Calculated properties

At the DFT (PBE) level, a neutral N vacancy in ZrTiN2 in R-3m (28-atom cell, from the pure elements) shows a defect formation enthalpy ΔHf of 2.71 eV.

At the DFT (r2SCAN) level, a substitutional Mg impurity at the In site (Mg_In) (site 1 of 4) in AlIn₄AsSb₄ in Cm (substitution level 1/12) shows a substitution energy E_sub of 0.16 eV.

At the WC level, a substitutional Ga impurity at the Si site (Ga_Si) (site 3 of 5) in PbSi₅Ge₆ in P3m1 (20% Ga doping) shows a mean density of states in a window of roughly ±0.4 eV centred on EF of 0.168 states/eV per atom.

At the DFT (PBEsol) level, GaIn₄Sb₅ in R3m shows an a of 4.556 Å and a unit-cell parameter c of 55.78 Å.

According to hybrid DFT (HSE06), GaInP₂ (11-20) in P3m1 (8.0 Å thick film) has a calculated band gap of 2.41 eV. Experiment gives bulk Ga0.5In0.5P (alloy, F-43m) a band gap of 1.9 eV (298 K, direct, disordered, lattice-matched to GaAs, spectroscopic ellipsometry).

At the r²SCAN+D3(BJ)-ATM+SOC level, TiHfSi₂ in Pmc2₁ shows a calculated band gap of 0.00 eV.

According to TPSS, Ta₂Zr₄HfN₇ in C2/m has a calculated band gap of 0.00 eV.

At the DFT (PBE) level, 2H-germanium (10-10) (slab thickness 13.9 Å, H-passivated) (remark: doubtful: it includes the strain energy of another functional's geometry) shows a surface energy γ relative to the bulk crystal and gas-phase H₂ of 0.332 J m⁻².

According to rev-vdW-DF2, Cl substituting for S (site 3 of 4) in HfSnS4 in P3m1 (1 in 16) (remark: doubtful) has a total spin moment ms of the cell of 0.328 μB and a highest spin magnetic moment among all atomic sites of 0.056 μB.

According to rev-vdW-DF2, Ge₂Bi₃SbTe₈ in Pm has an average interlayer distance d of 13.76 Å.

According to PBE0@PBE, the (100) facet of barium zirconate (BaZrO₃) in I4/mcm (11.9 Å thick film) has a calculated minimum direct energy gap of 6.159 eV. When bulk BaZrO3 (cubic perovskite, Pm-3m) is measured, the smallest direct gap is 4.89 eV (UV-visible transmittance).

According to PET-OMAD-S (machine-learned potential), Pb2SSe in Pmn21 (remark: doubtful) has an atomic volume of 27.1 Å³/atom.